First-principles data

Mg2NCl (R-3m) / DFT (r2SCAN) / calculated least direct gap 3.12 eV
VCo3 (Pm-3m) / DFT (r2SCAN) / largest atomic moment 1.13 μB / magnetisation 0.50 T / size of the spin polarisation at Fermi level 93 %
LiAgVO4 (I212121) / DFT (r2SCAN) / energy of formation -1.80 eV per atom
Na2CaGeO4 (I-42m) / hybrid DFT (HSE06) / calculated band gap 4.80 eV
Ca2ZrI6 (P2/m) / r2SCAN+rVV10 / volume 37.8 Å³ per atom
BiSiS3 (P21/c) / r2SCAN+rVV10 / volume 22.9 Å³ per atom
RbAlMo2O8 (P-3) / DFT (r2SCAN) / shear modulus 21.8 GPa / Young's modulus 46 GPa
4H-Ge (P63/mmc) / r2SCAN+rVV10 / density 5.34 g/cm³ / energy above competing phases 8 meV/atom / cohesive energy 4.05 eV/atom [observed: Ge (Fd-3m): density = 5.4 g/cm³ (printed as specific gravity), cohesive energy = 377 kJ/mol (heat of atomization)]
Rb2AgAs (Cmcm) / r2SCAN+rVV10 / net moment 0.00 μB per atom
CaFe2O4 (R3m) / DFT (r2SCAN) / density 4.26 g/cm³ / energy above competing phases 126 meV/atom / cohesive energy 5.29 eV/atom [observed: CaFe2O4 (Pnma): density = 4.68 g/cm³]
orthorhombic AgInS2 / HSEsol / calculated band gap 1.54 eV [observed: band gap = 2.01 eV (10 K, photoluminescence)]
L21 Co2HfSn / DFT-PBE / calculated band gap 0.00 eV
ordered Mg0.5Zn0.5Ir (Fm-3m) / DFT (r2SCAN) / net moment 0.00 μB per atom
Ag2Te (Pn-3m) / DFT-PBE / density 5.03 g/cm³ / energy above competing phases 116 meV/atom / cohesive energy 2.43 eV/atom [observed: Ag2Te (P21/c): cohesive energy = 2.82 eV per atom (heats of formation); Ag2Te (hessite, monoclinic, P21/c): density = 8.4 g/cm³ (specific gravity of mineral)]
(As4S4)2(SCl2) (P1) / r2SCAN+rVV10 / density 3.15 g/cm³ / energy above competing phases 122 meV/atom / cohesive energy 3.03 eV/atom
AgMnF3 (I4/mcm) / r2SCAN+U / density 5.43 g/cm³
Li3Ti4C (R-3m) / DFT-PBEsol / density 2.85 g/cm³ / states at Fermi level 0.83 per eV per atom
InO(OH) (Pmn21) / hybrid DFT (HSE06) / calculated band gap 3.44 eV [observed: optical gap = 3.7 eV (at an unstated temperature, by diffuse reflectance, on a powder)]
EuSO4 (I-42m) / r2SCAN+U, with Eu²⁺ and U = 5 eV / position of the lowest empty 4f level by r2SCAN+U 13.4 eV / position of the highest filled 4f level by r2SCAN+U 2.5 eV
Be2MoI2Cl5 (Pc) / r2SCAN+U / calculated band gap 2.63 eV
Mn4O3F5 (Imm2) / DFT (r2SCAN) / largest atomic moment 3.59 μB / magnetisation 0.00 T / size of the spin polarisation at Fermi level 0.0 % / lead of parallel spins over the best other order -8 meV per magnetic atom
MoTcCl7 (C2/m) / r2SCAN+U / net moment 0.00 μB per atom
TiMo3BeB (Aem2) / DFT (r2SCAN) / energy of formation -0.31 eV per atom
MnCuGe (F-43m) / DFT (r2SCAN) / energy of formation 0.00 eV per atom
HBO2 (P21) / r2SCAN+rVV10 / calculated excess of a free layer's least direct gap over its band gap 0.08 eV / depth of a free layer's highest filled level below the vacuum's 7.63 eV / step in the vacuum level across a free layer 0.00 eV / calculated excess of a free layer's band gap over the crystal's -0.02 eV / net moment of a free layer 0 μB per nm²
Zr5Ir3B (P63/mcm) / DFT (r2SCAN) / density 10.87 g/cm³ / energy above competing phases 144 meV/atom / cohesive energy 6.97 eV/atom / states at Fermi level 1.01 per eV per atom
Mn6Sn2B (P-3m1) / DFT (r2SCAN) / density 7.09 g/cm³ / energy above competing phases 79 meV/atom / cohesive energy 3.63 eV/atom / states at Fermi level 0.50 per eV per atom
TaRu3 (P63/mmc) / DFT-PBE / density 13.57 g/cm³ / cohesive energy 7.28 eV/atom / states at Fermi level 1.33 per eV per atom
Tl3V2Br9 (P63/mmc) / r2SCAN+U+rVV10 / volume 29.5 Å³ per atom
Lu3GaO6 (Cmc21) / DFT (LDA) (remark: without LO-TO splitting) / top optical phonon 685 cm⁻¹
MnBO3 (C2/c) / r2SCAN+U / volume 9.2 Å³ per atom
MgNi3Ge2O8 (R-3m) / r2SCAN+U / largest atomic moment 1.69 μB / magnetisation 0.00 T / lead of parallel spins over the best other order -7 meV per magnetic atom